DFT results

gallium monophosphide (space group R-3m) by MACE-MPA-0 (machine-learned potential) -> average volume per atom 20.7 Å³ per atom; vs experiment: GaP (F-43m): volume = 20.24 Å³/atom (diffraction)
CoN (space group F-43m) by PBEsol -> C44 68.51 GPa, free-carrier plasma energy averaged over all directions 7.573 eV, ⟨ρλ⟩ (orientational average) 4.779 10⁻¹⁶ Ω m², isotropic Poisson ratio (VRH) 0.408, longitudinal wave velocity of the polycrystalline aggregate 7.331 km s⁻¹, shear sound speed (polycrystalline) 2.888 km s⁻¹
ordered InP0.2As0.8 (space group I-4m2) by PBEsol -> heat of formation -0.19 eV per atom
K2AuGaCl6 (space group Fm-3m) by PBEsol -> ρ 3.701 g/cm3, avg. NN distance rNN 2.641 Å, unit-cell parameter a 10.00 Å, average distance from the K site to its 12 nearest neighbors 3.538 Å
Tl2NiZrTe4 (space group I-42m) by r2SCAN -> magnetization M 0.25 μB/atom
CaPbTi2O6 (space group P4/mmm) by PBEsol+U -> average volume per atom 12.0 Å³ per atom
zirconium silicon sulfide (space group P4/nmm), +1.6% uniaxial deformation along [100], cell otherwise fixed by PBE (remark: without LO-TO splitting) -> top zone-centre optical mode 326 cm⁻¹; vs experiment: unstrained ZrSiS (tetragonal PbFCl-type, P4/nmm): highest zone-centre phonon = 347 cm⁻¹ (single crystal, 300 K, Raman spectroscopy)
TaW2Re (space group F-43m) by PBE (remark: doubtful) -> DOS near EF (about ±0.2 eV) 0.441 states/eV per atom
cubic hafnium(IV) oxide by PBE -> average volume per atom 10.9 Å³ per atom; vs experiment: volume = 11.15 Å³/atom (diffraction)
NaAuBr3 (space group C2/m) by PW91 -> heat of formation -0.82 eV per atom
Fe4Co3Ni (space group Pmm2), +1% isotropic strain within the (010) plane by SevenNet-l3i5 (machine-learned potential) -> strain energy 2.492 meV per atom, average of the two in-plane principal stresses (tension taken as positive) 3.594 GPa
Hg5S3Se2 (space group R3m) by Stillinger-Weber (force field) -> bulk modulus B0 61 GPa
copper aluminium ditelluride, 2D sheet, uniaxial ΔL/L0 = +6% along the in-plane direction orthogonal to a shortest lattice vector by GLLB-SC (remark: doubtful) -> direction-averaged hole mass mh (harmonic mean) 0.376 mₑ
Mo3S4Se2, 2D sheet, ε_biax = +1% in plane by PBE (remark: doubtful) -> electron affinity 4.31 eV
In2BAsSb2 (space group P3m1) by r2SCAN+D3(BJ) -> average volume per atom 26.6 Å³ per atom
Ba3ZrHf2O9 (space group P4/mmm) by SevenNet-l3i5 (machine-learned potential) (remark: without LO-TO splitting) -> top zone-centre optical mode 697 cm⁻¹
Ge5SSe2Te2 (space group P1) by r2SCAN -> average volume per atom 25.4 Å³ per atom
ZrTi2SnS8, sheet by PBEsol -> calculated minimum vertical band gap 0.491 eV
Ru4Ge3Sn (space group R3) by PBEsol -> average volume per atom 14.8 Å³ per atom
In2GaAlS6 (space group Cm) by HSE06@PBE -> calculated minimum vertical band gap 2.114 eV
HfTiW2Mo2 (space group Imm2) by WC -> DOS near EF (about ±0.2 eV) 0.492 states/eV per atom
Pd2RuNiGe2 (space group P-6m2) by PBEsol -> average volume per atom 13.7 Å³ per atom
InGa2As3 (space group I-4m2) by GFN1-xTB (tight binding) -> average volume per atom 24.5 Å³ per atom
KLaCrO4 (space group I4mm) by HSEsol -> magnetization M 0.29 μB/atom
beta-disodium disulfide by PBEsol (remark: without LO-TO splitting) -> top zone-centre optical mode 442 cm⁻¹; vs experiment: highest zone-centre phonon = 450 cm⁻¹ (powder, Raman)
D022 NbPd3 (space group I4/mmm) by r2SCAN -> average volume per atom 15.4 Å³ per atom; vs experiment: volume = 14.90 Å³/atom (diffraction)
NbMoC2 (space group P4/mmm) by PET-MAD-S 1.6 (machine-learned potential) (remark: without LO-TO splitting) -> top zone-centre optical mode 473 cm⁻¹
Ge2SbAuTe5 (space group P3m1), -2% isotropic strain within the (0001) plane by PBE -> unit-cell parameter a 4.166 Å, cell parameter along the c axis 16.59 Å, ρ 7.339 g/cm3, avg. NN distance rNN 2.933 Å, shortest center-to-vertex distance in the Au coordination polyhedron 2.800 Å, maximum first-shell bond length around gold 2.958 Å
In3PAs2 (space group C222) by rev-vdW-DF2 -> calculated bandgap energy 0.00 eV; vs experiment: In3PAs2 (alloy, F-43m): band gap = 0.7 eV (0 K, transmission edge and photoluminescence)
wurtzite aluminum monophosphide, -2.4% isotropic strain within the (11-20) plane by GW (G0W0 from LDA) -> calculated minimum vertical band gap 2.998 eV; vs experiment: unstrained AlP (zincblende, F-43m): smallest direct gap = 3.63 eV (4 K, optical)
GeSnTe4, sheet by PET-OMAD-S (machine-learned potential) -> wavenumber of the lowest-lying optical phonon at the Brillouin zone centre (negative if imaginary) 30.74 cm⁻¹
cubic BaF2 (space group Fm-3m) by r2SCAN -> calculated minimum vertical band gap 7.424 eV; vs experiment: smallest direct gap = 11.0 eV (far-UV reflectance)